Benchmark for Na6Nb8O15(PO4)5 (R32)

Volume: expt.: 12.78 Å³/atom (diffraction) | calculated: DFT-r2SCAN 12.84 Å³/atom